Task: estimate the r2SCAN meta-GGA result for Al₂B₂BaO₇ [R32].
Answer: strongest Raman line 111 cm-1, strongest Raman line percent of area 38, strongest Raman line efficiency 15 ×10⁻⁹ per cm per sr, total Raman efficiency 40 ×10⁻⁹ per cm per sr and mean electronic permittivity 2.40
As measured, it has an electronic permittivity of 2.46 (in the basal plane, square of the refractive index at the longest measured wavelength).

Q: What does r2SCAN meta-GGA give for O₈Ta₂Zn₃ [C2/c]?
A: The strongest Raman line is 823 cm-1, the strongest Raman line percent of area is 26, the strongest Raman line efficiency is 150 ×10⁻⁹ per cm per sr, the total Raman efficiency is 590 ×10⁻⁹ per cm per sr and the mean electronic permittivity is 4.15.

Task: estimate the r²SCAN+rVV10 and r²SCAN result for Au₂BaSe₄Si [I222].
Answer: strongest Raman line 190 cm-1, strongest Raman line percent of area 42, strongest Raman line efficiency 3100 ×10⁻⁹ per cm per sr, total Raman efficiency 7200 ×10⁻⁹ per cm per sr and mean electronic permittivity 6.83

Task: estimate the r2SCAN meta-GGA result for S₂Sn [Fd3̄m].
Answer: strongest Raman line 322 cm-1, strongest Raman line percent of area 97, strongest Raman line efficiency 3000 ×10⁻⁹ per cm per sr, total Raman efficiency 3100 ×10⁻⁹ per cm per sr and mean electronic permittivity 6.36
Measurements on S2Sn (P-3m1) find an electronic permittivity of 5.7 (along c, infrared reflectivity).

Task: estimate the r2SCAN meta-GGA result for L21 InMnNi₂.
Answer: strongest Raman line 163 cm-1

Q: What does r2SCAN meta-GGA give for Mo₂O₉Zn₃ [P2₁/m]?
A: The strongest Raman line is 966 cm-1, the strongest Raman line percent of area is 25, the strongest Raman line efficiency is 270 ×10⁻⁹ per cm per sr, the total Raman efficiency is 1100 ×10⁻⁹ per cm per sr and the mean electronic permittivity is 3.49.

Task: estimate the r²SCAN+rVV10 and r²SCAN result for C4H7KO6 [Cc].
Answer: strongest Raman line 3022 cm-1, strongest Raman line percent of area 12, strongest Raman line efficiency 42 ×10⁻⁹ per cm per sr, total Raman efficiency 340 ×10⁻⁹ per cm per sr and mean electronic permittivity 2.35

Q: What does r²SCAN+rVV10 and r²SCAN give for SrBr₂·6H₂O [P321]?
A: The strongest Raman line is 3572 cm-1, the strongest Raman line percent of area is 31, the strongest Raman line efficiency is 140 ×10⁻⁹ per cm per sr, the total Raman efficiency is 440 ×10⁻⁹ per cm per sr and the mean electronic permittivity is 2.50.

Task: estimate the r2SCAN meta-GGA result for AlNOZn [Pca2₁].
Answer: strongest Raman line 907 cm-1, strongest Raman line percent of area 27, strongest Raman line efficiency 150 ×10⁻⁹ per cm per sr, total Raman efficiency 570 ×10⁻⁹ per cm per sr and mean electronic permittivity 4.23

Q: What does r²SCAN+rVV10 and r²SCAN give for In₂Se₄Te [I4/m]?
A: The strongest Raman line is 132 cm-1, the strongest Raman line percent of area is 45, the strongest Raman line efficiency is 9400 ×10⁻⁹ per cm per sr, the total Raman efficiency is 21000 ×10⁻⁹ per cm per sr and the mean electronic permittivity is 9.05.

Q: What does r2SCAN meta-GGA give for Ca₄Cl₆O [P6₃mc]?
A: The strongest Raman line is 416 cm-1, the strongest Raman line percent of area is 12, the strongest Raman line efficiency is 7.7 ×10⁻⁹ per cm per sr, the total Raman efficiency is 64 ×10⁻⁹ per cm per sr and the mean electronic permittivity is 3.09.

Task: estimate the r²SCAN+rVV10 and r²SCAN result for CaS₄Sn₃ [Pm].
Answer: strongest Raman line 137 cm-1, strongest Raman line percent of area 18, strongest Raman line efficiency 42000 ×10⁻⁹ per cm per sr, total Raman efficiency 230000 ×10⁻⁹ per cm per sr and mean electronic permittivity 13.43

Task: estimate the r2SCAN meta-GGA result for Ag₂BaS₄Sn [I222].
Answer: strongest Raman line 330 cm-1, strongest Raman line percent of area 47, strongest Raman line efficiency 3700 ×10⁻⁹ per cm per sr, total Raman efficiency 8000 ×10⁻⁹ per cm per sr and mean electronic permittivity 5.96

Q: What does r2SCAN meta-GGA give for monoclinic HfO2 [P21/c]?
A: The strongest Raman line is 494 cm-1, the strongest Raman line percent of area is 19, the strongest Raman line efficiency is 91 ×10⁻⁹ per cm per sr, the total Raman efficiency is 480 ×10⁻⁹ per cm per sr and the mean electronic permittivity is 4.54.
Experiment gives HfO2 (phase not stated) an electronic permittivity of 4 (refractive index squared).

Q: What does r2SCAN meta-GGA give for B₂Ir₃Y [P6/mmm]?
A: The strongest Raman line is 537 cm-1.

Q: What does r2SCAN meta-GGA give for AgO₄PZn [P2₁/c]?
A: The strongest Raman line is 962 cm-1, the strongest Raman line percent of area is 32, the strongest Raman line efficiency is 67 ×10⁻⁹ per cm per sr, the total Raman efficiency is 210 ×10⁻⁹ per cm per sr and the mean electronic permittivity is 2.95.

Q: What does r2SCAN meta-GGA give for AsCaP [C2]?
A: The strongest Raman line is 308 cm-1, the strongest Raman line percent of area is 53, the strongest Raman line efficiency is 160000 ×10⁻⁹ per cm per sr, the total Raman efficiency is 300000 ×10⁻⁹ per cm per sr and the mean electronic permittivity is 11.90.

Q: What does r2SCAN meta-GGA give for ordered Mg₀.₅Hg₀.₅S [R3m]?
A: The strongest Raman line is 149 cm-1, the strongest Raman line percent of area is 32, the strongest Raman line efficiency is 290 ×10⁻⁹ per cm per sr, the total Raman efficiency is 910 ×10⁻⁹ per cm per sr and the mean electronic permittivity is 5.82.

Task: estimate the r2SCAN meta-GGA result for IKO₃ [R3].
Answer: strongest Raman line 751 cm-1, strongest Raman line percent of area 33, strongest Raman line efficiency 1000 ×10⁻⁹ per cm per sr, total Raman efficiency 3100 ×10⁻⁹ per cm per sr and mean electronic permittivity 3.26

Q: What does r2SCAN meta-GGA give for SbO2 [Pna21]?
A: The strongest Raman line is 201 cm-1, the strongest Raman line percent of area is 35, the strongest Raman line efficiency is 600 ×10⁻⁹ per cm per sr, the total Raman efficiency is 1700 ×10⁻⁹ per cm per sr and the mean electronic permittivity is 4.80.

Task: estimate the r2SCAN meta-GGA result for PdRuSb₂Zr₂ [I4̄2d].
Answer: strongest Raman line 193 cm-1, strongest Raman line percent of area 18, strongest Raman line efficiency 2000 ×10⁻⁹ per cm per sr, total Raman efficiency 11000 ×10⁻⁹ per cm per sr and mean electronic permittivity 16.60

Task: estimate the r2SCAN meta-GGA result for ZrAsO4 [Cm].
Answer: strongest Raman line 222 cm-1, strongest Raman line percent of area 11, strongest Raman line efficiency 74 ×10⁻⁹ per cm per sr, total Raman efficiency 650 ×10⁻⁹ per cm per sr and mean electronic permittivity 3.69

Q: What does r2SCAN meta-GGA give for ScIn(PO4)2 [I-4m2]?
A: The strongest Raman line is 1012 cm-1, the strongest Raman line percent of area is 17, the strongest Raman line efficiency is 35 ×10⁻⁹ per cm per sr, the total Raman efficiency is 200 ×10⁻⁹ per cm per sr and the mean electronic permittivity is 3.40.

Task: estimate the r2SCAN meta-GGA result for H₂O₃PTl [Pna2₁].
Answer: strongest Raman line 2446 cm-1, strongest Raman line percent of area 13, strongest Raman line efficiency 73 ×10⁻⁹ per cm per sr, total Raman efficiency 550 ×10⁻⁹ per cm per sr and mean electronic permittivity 3.00